crystal	space group	system	theory	remark	result	experiment
CaAgSb	Pnma, #62	La at the Ca position (LaCa), under the most favorable growth conditions for the defect	r2SCAN with HSE06 band edges	further charges may be stable	formation energy at the VBM for charge state +1 0.56 eV; formation energy at the VBM for charge state 0 0.96 eV	-
Ag (silver)	Fm3̄m, #225	-	r²SCAN	-	average volume per atom 17.3 Å3/atom	volume 17.06 Å³/atom (diffraction)
CrN	Immm	(011) surface, ending in half a plane of N over Cr	r²SCAN	-	energy of filled surface states above the top of the valence band 0.12 eV; direction-averaged surface stress (tensile positive) 0.7 N/m	-
Rb₃PdH₅	P4/mbm, #127	Na at the Rb position (NaRb), Wyck. 4h, x/a = 0.18, y/b = 0.68, z/c = 0.5, μi fixed by equilibrium with the decomposition phases	r2SCAN with HSE06 band edges	-	formation energy at the VBM for charge state +2 -2.27 eV; formation energy at the VBM for charge state 0 0.28 eV; formation energy at the VBM for charge state -1 4.21 eV; formation energy at the VBM for charge state -2 8.40 eV	-
(100)-oriented ScGe₂TaO₈ surface	I4̄m2, #119	O-terminated, with O and ScGe₂TaO₄ beneath, from the bulk band edges	HSE06	-	ionization energy 8.90 eV	-
Ba2UO2(PO4)2	C2/m	(100) surface, ending in O over Ba, from the bulk band edges	r²SCAN	-	ionization energy 7.05 eV	-
CaSnO₃ (calcium stannate)	Pnma, #62	Al at the Sn position (AlSn)	r2SCAN with HSE06 band edges	-	emission FWHM at 300 K for electron capture in charge state 0 0.65 eV	-
(010)-oriented SrVO₃ surface	P2₁/m, #11	SrVO₃-terminated, with SrVO₃ beneath, from the bulk band edges	r2SCAN+U	-	ionization energy 3.70 eV	-
Bi₁₂SnO₂₀	I23, #197	Zr at the Bi position (ZrBi)	r2SCAN with HSE06 band edges	-	charge-state transition level (+/-) referenced to the VBM 2.63 eV; charge-state transition level (+/-) under the CBM 0.88 eV	-
sillimanite (Al2SiO5)	Pnma	(210) surface, ending in half a plane of AlO over half a plane of O, half a plane of O, half a plane of SiO2, half a plane of Al, half a plane of SiO2, half a plane of O, half a plane of O, AlO, Al, half a plane of AlO and O	r²SCAN	-	outward relaxation of surface O atoms relative to the slab center -0.06 angstrom; outward relaxation of surface Al atoms relative to the slab center -1.01 angstrom	-
SbAsTeSe₂	R3m, #160	Sb vacancy defect (VSb), under the most favorable growth conditions for the defect	r2SCAN+rVV10 with HSE06 band edges	-	formation energy at the VBM for charge state +1 1.18 eV; formation energy at the VBM for charge state 0 0.55 eV; formation energy at the VBM for charge state -1 0.55 eV; formation energy at the VBM for charge state -2 0.55 eV; formation energy at the VBM for charge state -3 0.56 eV	-
Ti2ZnB2	Cmmm	(110) surface, ending in half a plane of Zn over B	r²SCAN	-	direction-averaged surface stress (tensile positive) 2.4 N/m	-
wurtzite aluminum nitride	P6₃mc, #186	Ga at the Al position (GaAl)	HSE06	-	total magnetization for charge state q = 0 0 μ_B	-
(111)-oriented Na₃NiH₅ surface	Cmcm, #63	Na-terminated, with Na and 2 H beneath	r²SCAN	-	direction-averaged surface stress (tensile positive) 0.4 N/m	-
(114)-oriented FePd₃Pt₄ surface	I4/mmm, #139	FePd₃Pt₄-terminated, with FePd₃Pt₄ beneath	r²SCAN	-	work function Φ 5.29 eV	-
(201)-oriented MnZr₂Se₄ surface	C2/m, #12	terminated by Mn₀.₅Se₀.₅ (out of MnSe₂), with half a layer of Zr, half a layer of Se, half a layer of Se, half a layer of Zr, Mn₀.₅Se₁.₅ (out of MnSe₂) and Zr beneath	r²SCAN	-	outward relaxation of surface Se atoms relative to the slab center 0.09 angstrom; outward relaxation of surface Mn atoms relative to the slab center -0.10 angstrom	-